Ga6Te2Se3S in P3m1 / SevenNet-0+D3(BJ) (machine-learned potential) / average volume per atom 25.6 Å³ per atom
Ga3Cu3SiSe8 in P-4 / r2SCAN / average volume per atom 22.4 Å³ per atom
Hf4CO2N in P4/mmm / PBEsol / average volume per atom 11.5 Å³ per atom
Co7W in I4/mmm / PET-OMat-S (machine-learned potential) / average volume per atom 11.3 Å³ per atom
Mo3Cr in Fm-3m, at 5 GPa / PBEsol / average volume per atom 14.1 Å³ per atom
Ga2Cu4AgLiS8 in Amm2 / CHGNet 0.3.0 (machine-learned potential) / average volume per atom 19.3 Å³ per atom
C12H8AgN5O3 in C2, at 2 GPa / r2SCAN+D3(BJ)-ATM / average volume per atom 9.7 Å³ per atom; vs experiment: C12H8AgN5O3 (C2) at ambient pressure: volume = 11.46 Å³/atom (293 K, diffraction)
Ruddlesden-Popper Sr2TiO4 in I4/mmm / rigid-ion Morse (force field) / average volume per atom 13.8 Å³ per atom; vs experiment: volume = 13.58 Å³/atom (diffraction)
Zn2Cd4S3Te3 in Cm, -1% biaxial strain in the (001) plane / r2SCAN / average volume per atom 27.4 Å³ per atom
ZrGa12 in Fm-3m / PBEsol / average volume per atom 21.9 Å³ per atom
Ge7C in P-43m, -1.6% biaxial strain in the (111) plane / r2SCAN / average volume per atom 19.3 Å³ per atom
TiCuIn2S4 in Amm2 / MACE-MPA-0 (machine-learned potential) / average volume per atom 23.9 Å³ per atom
GaRu2Sc3 in P4/mmm, +2% biaxial strain in the (001) plane / PBEsol / average volume per atom 17.0 Å³ per atom
CsCdAs3O6 in R3 / r2SCAN / average volume per atom 20.1 Å³ per atom
CoIr2Mn4 in R-3m / PET-OMat-S (machine-learned potential) / average volume per atom 14.7 Å³ per atom
B4NP2As in Pmm2, at 3 GPa / rev-vdW-DF2 / average volume per atom 13.4 Å³ per atom